{"formula": "AcSbSe", "sg": "P4/nmm", "xc": "DFT-r2SCAN", "calculated VBM–CBM gap [eV]": 0.0}
{"formula": "La2MoO6", "sg": "I41/acd", "xc": "DFT-HSE06", "calculated Eg^dir [eV]": 4.14, "measured": "optical gap = 3.65 eV (at an unstated temperature, by reflection spectroscopy, on a powder)"}